| Crystal | Symmetry | Case | Theory | Remark | Result | lab value |
|---|---|---|---|---|---|---|
| LiSnBi | F-43m | - | optB88-vdW | - | N(E) within ~0.2 eV of EF 0.347 states/eV per atom; mean Fermi velocity ⟨vF⟩ 5.628 10⁵ m/s | - |
| TmFe2Co2C | Cmm2 | - | DFT-PBE | - | E_form -0.2 eV atom⁻¹ | - |
| Hf3Ti5N8 | P2/m | +3% biaxial strain in the (001) plane | RPBE | - | N(E) within ~0.4 eV of EF 0.417 states/eV per atom | - |
| hexagonal TiSiC2 | P6_3mc, hexagonal | -1.5% biaxial strain in the (0001) plane | mBJ | - | calculated lowest direct bandgap 1.665 eV | - |
| hexagonal Ba2AgAuBi2 | P-6m2, hexagonal | -2% uniaxial strain along [0001] | PET-OMat-S (machine-learned potential) | - | energy relative to the unstrained structure 1.270 meV per atom; σ (uniaxial, tension positive) -0.560 GPa | - |
| monoclinic Hf3WTi2N6 | C2/m, monoclinic | on the lattice of Hf3ZrTi2N6 | LAK | - | N(E) within ~0.4 eV of EF 0.426 states/eV per atom | - |
| GeS | - | 2D sheet, on the lattice of GeSe | HSE06@PBE | - | CBM depth below vacuum 3.3 eV | - |
| tetragonal Fe2CoPd2 | I4mm, tetragonal | - | PET-OMat-S (machine-learned potential) | - | bulk elastic modulus 163 GPa | - |
| HfCo2PdSi4 | Pm | - | SevenNet-0 (machine-learned potential) | - | V/N 14 Å3/atom | - |
| trigonal RhCo | P-3m1, trigonal | -1% uniaxial strain along [11-20] | SevenNet-0 (machine-learned potential) | - | energy relative to the unstrained structure 0.775 meV per atom; σ (uniaxial, tension positive) -2.015 GPa | - |
| tetragonal Sr5Co2MoO10 | I4/mmm, tetragonal | - | PBE+U | - | unit-cell edge length a 5.279 Å; length of lattice vector c 18.42 Å | - |
| cubic Si3Ge5 | P-43m, cubic | - | hybrid DFT (HSE06) | - | calculated band gap Eg 0.9 eV | - |
| half-Heusler ScNiSb | - | - | DFT (LDA) | - | softest optical mode frequency at q = 0 (negative if unstable) 211.8 cm-1 | - |
| ScAsSe2Te | - | 2D sheet | hybrid DFT (HSE06) | doubtful | VBM depth below vacuum 6.8 eV | - |
| cubic Cs2MoNaF6 | Fm-3m, cubic | +2.4% biaxial strain in the (111) plane, other dimensions held | DFT-PBEsol | - | net magnetic moment μ 0.3 Bohr magnetons per atom | - |
| trigonal Sn2Pb4C3Ge3 | P3m1, trigonal | - | DFT (LDA) | - | N(E) within ~0.4 eV of EF 0.325 states/eV per atom | - |
| hexagonal Li3As | P6_3/mmc, hexagonal | on the lattice of Li3P | GW (G0W0 from PBE) | - | calculated band gap Eg 1.2 eV | - |
| Y2ScNbO7 | Cm | -2.4% biaxial strain in the (010) plane | PET-OMAD-S (machine-learned potential) | - | V/N 15 Å3/atom | - |
| FeBr2 | - | 2D sheet | DFT-PBEsol | without LO-TO splitting | maximum zone-center phonon frequency (no LO-TO splitting) 238 cm-1 | - |
| tetragonal Cs2LiLaCl6 | P4/mmm, tetragonal | - | PET-MAD-S 1.6 (machine-learned potential) | - | G_VRH 11.29 GPa; polycrystalline Young's modulus (Hill) 28.47 GPa; stiffness matrix element C11 34.52 GPa; stiffness matrix element C12 10.43 GPa; stiffness matrix element C13 10.07 GPa; stiffness matrix element C33 50.47 GPa | - |
| orthorhombic GeZrO4 | Cmmm, orthorhombic | - | rigid-ion Morse (force field) | - | V/N 11 Å3/atom | GeZrO4 (I41/a): volume 10.41 Å³/atom (diffraction) |
| cubic MgZnO2 | F-43m, cubic | - | DFT (r2SCAN) | doubtful: it includes the strain energy of another functional's geometry | energy relative to the P-4m2 ordering 1.492 meV per atom | - |
| trigonal Sr2ZrVS6 | P-3m1, trigonal | at 4.5 GPa | PET-OMAD-S (machine-learned potential) | - | V/N 20 Å3/atom | - |
| MnFe2Ni9 | P4/mmm | - | RPBE | - | N(E) within ~0.4 eV of EF 0.753 states/eV per atom; spin polarization near the Fermi level -38.06 %; largest local magnetic moment (spin contribution) 3.174 μB | - |
| beta1-SiNi3 | - | - | DFT-PBEsol | - | theoretical density 8.173 g/cm³; average nearest-neighbor distance 2.448 Å; unit-cell edge length a 3.462 Å; mean Si-site bond distance (CN = 12) 2.448 Å | density 7.9 g/cm³ (cubic), a = 3.504 Å |
| rutile SnO2 | - | -2.4% biaxial strain in the (110) plane | DFT-PBE | without LO-TO splitting | maximum zone-center phonon frequency (no LO-TO splitting) 763 cm-1 | unstrained SnO2 (P42/mnm): highest zone-centre phonon 781 cm⁻¹ (Raman) |
| hexagonal BN | P-6m2, hexagonal | - | rev-vdW-DF2 | - | stiffness matrix element C33 37.47 GPa; stiffness matrix element C44 6.00 GPa | - |
| rhombohedral Ge3Si11 | R3m, rhombohedral | +1% uniaxial strain along [0001], other dimensions held | revTPSS | - | energy relative to the unstrained structure 1.140 meV per atom; σ (uniaxial, tension positive) 1.806 GPa | - |
| trigonal HgSiCS | P3m1, trigonal | - | GW (G0W0 from PBE) | doubtful: the step to a band edge, which was taken from another method's bands, may not hold here | calculated lowest direct bandgap 0.909 eV | - |
| tetragonal CuInSn | I4mm, tetragonal | - | DFT (LDA) | - | N(E) within ~0.2 eV of EF 0.456 states/eV per atom | - |
| rhombohedral CoNiGe4 | R-3m, rhombohedral | - | PET-OMat-S (machine-learned potential) | - | G_VRH 33.19 GPa; polycrystalline Young's modulus (Hill) 91.37 GPa; stiffness matrix element C11 165.0 GPa; stiffness matrix element C12 101.5 GPa; stiffness matrix element C13 103.6 GPa; stiffness matrix element C33 162.0 GPa | - |
| monoclinic Ba3Cd2As4 | C2/m, monoclinic | +1% biaxial strain in the (100) plane | DFT-PBE | - | unit-cell edge length a 17.21 Å; lattice constant b 4.692 Å; length of lattice vector c 7.477 Å; theoretical density 5.573 g/cm³; average nearest-neighbor distance 2.933 Å; distance from barium to the closest atom in its first coordination shell 3.290 Å | Ba3Cd2As4 (C2/m): a = 17.089, b = 4.608, c = 7.304 Å (single crystal, 296 K, single-crystal X-ray diffraction, on the paper's own axes) |